[DFT-PBEsol] Mo3Nb2VS12, 2D sheet, -1.5% equibiaxial in-plane strain: workfunction = 5.99 eV
[DFT-PBEsol] rhombohedral CaAl2ZrO6 (space group R32, no. 155): formation energy per atom = -3.19 eV/atom
[DFT-PBE] B20 cobalt monosilicide (space group P2_13, no. 198) (remark: without LO-TO splitting): highest phonon wavenumber at q = 0 (without LO–TO splitting) = 423 cm-1; vs experiment: highest zone-centre phonon = 420 cm⁻¹ (single crystal, infrared reflectivity)
[rev-vdW-DF2] SiMo4Ge7 (space group Pm), +0.5% biaxial strain in the (001) plane: DOS near EF (about ±0.4 eV) = 0.151 states/eV per atom, strain energy = 0.794 meV/atom, average in-plane normal stress (+ tensile, − compressive) = 1.564 GPa
[DFT (r2SCAN)] tetragonal In2BAlN4 (space group I-4, no. 82), -2% isotropic strain within the (001) plane: strain energy = 7.696 meV/atom, average in-plane normal stress (+ tensile, − compressive) = -5.695 GPa
[DFT-PBEsol] SrCaPb2O6 (space group P4/mmm): a-axis lattice constant = 4.215 Å, unit cell dimension c = 8.427 Å, calculated density = 7.079 g/cm³, mean NN distance = 2.276 Å
[PET-OMat-S (machine-learned potential)] rhombohedral In4Al3P3As4 (space group R3m, no. 160): formation energy per atom = -0.34 eV/atom
[rSCAN] monoclinic InAl5P6 (space group Cm, no. 8) (remark: doubtful): electron band mass = 0.35 m_e